Calculated properties

r2SCAN+D3(BJ)-ATM predicts that Ba2YTaO6 (I4/m) has a volume of 15.0 Å³ per atom.
GFN1-xTB (tight binding) gives Al3BAs3P (Cm) a volume of 19.1 Å³ per atom.
PBEsol gives the Sr-Mg compound Sr8Mg (I4/mmm) a volume of 47.7 Å³ per atom.
PBEsol gives the titanium molybdenum silicide TiMoSi4 (C2/m) a volume of 13.9 Å³ per atom.
r2SCAN gives CsBF4 (Pnma) a volume of 17.7 Å³ per atom. As measured, it has a volume of 18.12 Å³/atom (diffraction).
PBEsol predicts that BaVNiAsP (C222_1) has a volume of 19.5 Å³ per atom.
r2SCAN gives LaRuIrP2 (P4/nmm) a volume of 17.0 Å³ per atom.
PBEsol gives the zinc cadmium mercury sulfide ZnCd3Hg2S6 (P1) a volume of 23.9 Å³ per atom.
MS-PBEl gives Ba2ZnNAs (P2_1/m) a volume of 26.6 Å³ per atom.
HSE06 predicts that the barium strontium lutetium oxide Ba2SrLu4O9 (R3) has a volume of 16.0 Å³ per atom.
PBEsol gives Sr2CuSO2 (Immm) a volume of 17.6 Å³ per atom.
r2SCAN predicts that the cesium sodium cadmium antimonide CsNaCd2Sb2 (C2/m) has a volume of 32.8 Å³ per atom.
r2SCAN+rVV10 predicts that PbO (P63mc) has a volume of 20.9 Å³ per atom. Experimentally, PbO (P4/nmm) has a volume of 19.83 Å³/atom (295 K, diffraction).
optPBE-vdW predicts that the Zr-Rh compound ZrRh (Cmcm) has a volume of 18.4 Å³ per atom. When ZrRh (Pm-3m) is measured, the volume is 17.89 Å³/atom (diffraction).
PBEsol predicts that the Ti-Ta-Nb-Mo compound TiTaNbMo6 (P312) has a volume of 15.8 Å³ per atom.
MACE-MPA-0 (machine-learned potential) gives the barium zinc aluminum silicide BaZnAlSi2 (I-4m2) (remark: doubtful: it relaxed to a cell whose proportions differ from the given one's by over 8%) a volume of 21.7 Å³ per atom.
PBEsol gives CuHgSI (Pna2_1) a volume of 25.4 Å³ per atom. Experimentally, CuHgSI (Pna21) has a volume of 26.11 Å³/atom (diffraction).
SevenNet-0+D3(BJ) (machine-learned potential) predicts that ZnAl2SiN4 (I-42m) has a volume of 10.4 Å³ per atom.
PBEsol gives ScHfCuGa (F-43m) a volume of 17.2 Å³ per atom.
r2SCAN predicts that Ba4IrS6 (R-3c) has a volume of 27.2 Å³ per atom.
r2SCAN predicts that Ga4B2P4SbAs (C222) has a volume of 18.7 Å³ per atom.
PET-MAD-S 1.6 (machine-learned potential) gives BaGaSbF (P4/nmm) a volume of 24.8 Å³ per atom.
MACE-MPA-0 (machine-learned potential) predicts that Th4Cu3AgAs4O4 (I-42m) has a volume of 17.0 Å³ per atom.
PBEsol gives MgZr3Ir2NiGa2 (Amm2) a volume of 16.8 Å³ per atom.
EAM (force field) gives the Co-Ni compound CoNi3 (R-3m) a volume of 11.0 Å³ per atom.
HSE06+D3 predicts that beta-V2O5 (P21/m) has a volume of 11.7 Å³ per atom. Experiment gives V2O5 (Pmmn) a volume of 12.80 Å³/atom (292 K, diffraction).
r2SCAN gives NaMoO3F (P21/m) a volume of 13.4 Å³ per atom.
PET-OMat-S (machine-learned potential) gives the scandium gallium nitride Sc4GaN5 (Immm) a volume of 11.2 Å³ per atom.
HSE06 gives Hf3Ni2Si2Ge2 (Cm) a volume of 15.5 Å³ per atom.
r2SCAN predicts that RbBrF2 (R-3m) has a volume of 27.0 Å³ per atom.
r2SCAN predicts that CuSnSb (P3m1) has a volume of 23.5 Å³ per atom.
vdW-DF-C09 gives ZrSnSe4 (P-1) a volume of 25.5 Å³ per atom.